DFT results

GGA-PBEsol run on O₈P₂RbTa (space group C2/m), +0.5% uniaxial deformation along [001] finished: atomic volume = 16 Å³/atom
HSE run on AsFe₂I (space group R3m) finished: net magnetic moment μ = 1.5 μ_B/atom
GGA-PBEsol run on ClHMg (space group P6₃/mmc), +2.25% (112̄0) biaxial strain, out-of-plane dimension fixed finished: calculated lowest direct bandgap = 2.766 eV
HSE06+D3(BJ) run on Pt₃S₂Se₂Te₂ (space group P3m1) finished: calculated E_gap = 0.0 eV
GGA-PBEsol run on CoMo₅Nb₂ (space group Pmmm) finished: frequency of the lowest Γ-point optical mode (negative values denote imaginary frequencies) = 110.0 cm^-1
GGA-PBEsol run on BePb₅S₃Se₃ (space group P3m1) finished: atomic volume = 31 Å³/atom
HSE12 run on Ta₂V (space group I4/mmm) finished: atomic volume = 17 Å³/atom
OFR2 run on magnesium metagermanate (space group P2₁/m) finished: calculated E_gap = 3.4 eV; vs expt.: MgGeO3 (Pbca): optical gap = 5.68 eV (polycrystal, 295 K, diffuse reflectance)
HSE run on Ag₂Ga₂STe₃ (space group Pm), ordered, space group P1, 50% unlike pairs (remark: doubtful: it includes the strain energy of another functional's geometry) finished: ΔE relative to the C2 configuration = 126.8 meV per atom
HSEsol run on BaCaCo₄Ge₈Mg₄Sr₂ (space group I4/mmm) finished: electronic density of states near the Fermi level (within about 0.4 eV) = 0.406 states/eV per atom
GGA-PBEsol run on Ir7Hg (space group Fm-3m) finished: GH = 164.4 GPa, aggregate Young's modulus Y (VRH) = 424.4 GPa, elastic tensor component C11 = 499.1 GPa, elastic tensor component C12 = 257.2 GPa, elastic tensor component C44 = 201.9 GPa, Poisson's ratio (Hill) = 0.291
r2SCAN+D3(BJ)-ATM run on 2H-tantalum disulfide, +1% (0001) biaxial strain, out-of-plane dimension fixed finished: calculated E_gap = 0.0 eV